formula	symmetry	theory	volume [Å^3/atom]	expt.
Hf3AlB4	Pmmm	r²SCAN	11.9	-
HgThF6	Fm-3m	r²SCAN	23.2	-
CaPt2Si4	Pnma	r²SCAN	16.1	-
C2H10F7N2Ta	C2/c	r2SCAN+rVV10	9.1	volume = 9.46 Å³/atom (100 K, diffraction)
Mg8Pt2Ga	C2/m	r²SCAN	19.0	-
NaCo2(SeO4)2(OH)·H2O	Cm	r2SCAN+U	10.8	-
C15H9F5N2O2	P-1	r2SCAN+rVV10	9.7	-
La12Y3Sc	P4/mmm	r²SCAN	36.9	-
BaCdPuO5	C2/c	r2SCAN+U	17.7	-
MgIrPtAl	F-43m	r²SCAN	14.2	-
LaVSn3	P63/mmc	r²SCAN	25.0	-
NaLuSiO4	Pnma	r²SCAN	12.6	-
MnPa6Cl15	Fmm2	r2SCAN+U+rVV10	29.2	-
YSc2Ag6	C2/m	r²SCAN	19.6	-
SbBrO2F6	P2/c	r2SCAN+rVV10	14.5	volume = 15.33 Å³/atom (100 K, diffraction)
MnAu5	P4/mmm	r²SCAN	17.2	-
Ni4Co2PdSe12	C2/m	r2SCAN+rVV10	18.6	-
C17H13IN2O2Pd	P-1	r2SCAN+rVV10	10.9	-
YAgMo2O8	I-4m2	r²SCAN	14.7	-
Sc2MgCo2	P4/m	r²SCAN	17.4	-
Pt5Cu2Si	Pbam	r²SCAN	14.0	-
Au2Al2Bi	I4/mmm	r²SCAN	20.1	-
AgCuCl6	P-1	r2SCAN+rVV10	25.8	-
Mn6O5F7	Amm2	r2SCAN+U	11.4	-